- RhIrO4 (Cmmm, orthorhombic), +1.6% [001] uniaxial strain: MACE-MPA-0 (machine-learned potential) volume 11.1 Å³/atom
- Au2PbSb2 (Cmcm, orthorhombic): DFT-PBE formation energy 0.16 eV/atom
- cubic LaAlO3 (Pm-3m), +1.5% uniaxial strain along [110]: DFT-PBE calculated smallest direct gap 3.459 eV [measured: unstrained LaAlO3 (R-3c): band gap = 5.6 eV (single crystal, optical measurement)]
- cubic SrTiO3, under biaxial strain of -4.5% in the (111) plane, other dimensions fixed: DFT-r2SCAN mean distance to the nearest neighbour 2.044 Å, shortest distance from Sr to its first shell of neighbours 2.638 Å, longest distance from Sr to its first shell of neighbours 2.722 Å